DFT results

Crystal, Space group, Theory, Remark, top zone-centre optical mode [1/cm], observed
Mn2 Sb2 Sr1, P-3m1, r2SCAN+rVV10, without LO-TO splitting, 210, -
Sr3CoIrO6, C2/c, r2SCAN+U, without LO-TO splitting, 649, -
B6 Ba7 Nb1 O18, R-3, DFT-r2SCAN, without LO-TO splitting, 1321, -
C1 F1 N1 S1 Sn1, Pnma, r2SCAN+rVV10, without LO-TO splitting, 2147, -
S6 Ti1 Zr2, C2/m, r2SCAN+rVV10, without LO-TO splitting, 352, -
1T-Gd2CCl2, -, r2SCAN+rVV10, without LO-TO splitting, 511, -
Ge1 Mn1 O12 S3, R3c, r2SCAN+U, without LO-TO splitting, 1354, -
weberite-type Ho3TaO7, -, DFT-r2SCAN, without LO-TO splitting, 898, -
As1 O5 P1, C2/c, DFT-r2SCAN, without LO-TO splitting, 1116, -
Cs1 Nd1 S2, R-3m, r2SCAN+rVV10, without LO-TO splitting, 264, -
Y2 Zn17, R-3m, DFT-r2SCAN, without LO-TO splitting, 258, -
Bi14 O24 W1, P1, DFT-r2SCAN, without LO-TO splitting, 935, -
Ag1 As1 Ba1, P-6m2, r2SCAN+rVV10, without LO-TO splitting, 167, -
Cl9 Rb3 Ti2, Cmc21, r2SCAN+U+rVV10, has imaginary modes; without LO-TO splitting, 381, -
CoCO3, Pnma, r2SCAN+U, without LO-TO splitting, 1531, -
CsCl-type cesium bromide, -, r2SCAN+rVV10, without LO-TO splitting, 78, highest zone-centre phonon 76.39 cm⁻¹ (measured phonon dispersion)
CuCrO2 (cuprous chromite), P63/mmc, r2SCAN+U, without LO-TO splitting, 745, "CuCrO2 (3-layer polytype, R-3m): highest zone-centre phonon 702.7 cm⁻¹ (powder, Raman)"
Ca1 Cu1 O12 P4, C2/c, DFT-r2SCAN, without LO-TO splitting, 1307, -
Rh2 Ta1, Pnma, DFT-r2SCAN, without LO-TO splitting, 234, -
Cr1 O5 Sr3, I4/mcm, r2SCAN+U, has imaginary modes; without LO-TO splitting, 797, -
Rb2PbCl6, Fm-3m, r2SCAN+rVV10, without LO-TO splitting, 287, -
cubic sodium sulphide, -, DFT-r2SCAN, without LO-TO splitting, 213, -
Ag2 B1 In1 Se4, I-4, DFT-r2SCAN, without LO-TO splitting, 530, -
Co1 Cu1 Ge1 S4, Imma, DFT-r2SCAN, without LO-TO splitting, 417, -
Mo1 O5 Sr2, C2/m, DFT-r2SCAN, without LO-TO splitting, 917, -
O24 V1 Zr11, Pmm2, r2SCAN+U, without LO-TO splitting, 759, -
PdBi2, I4/mmm, r2SCAN+rVV10, without LO-TO splitting, 101, -
F13 Na5 Zr2, C2/m, DFT-r2SCAN, without LO-TO splitting, 575, -
B6 O13 Zn4, I-43m, DFT-r2SCAN, without LO-TO splitting, 1085, -
CoBPO4(OH)2, P3121, r2SCAN+U, without LO-TO splitting, 3716, -
sulvanite-type copper niobium sulfide, -, DFT-r2SCAN, without LO-TO splitting, 433, highest zone-centre phonon 440 cm⁻¹ (infrared reflectivity)
Sb3TeS6, P21/m, r2SCAN+rVV10, has imaginary modes; without LO-TO splitting, 352, -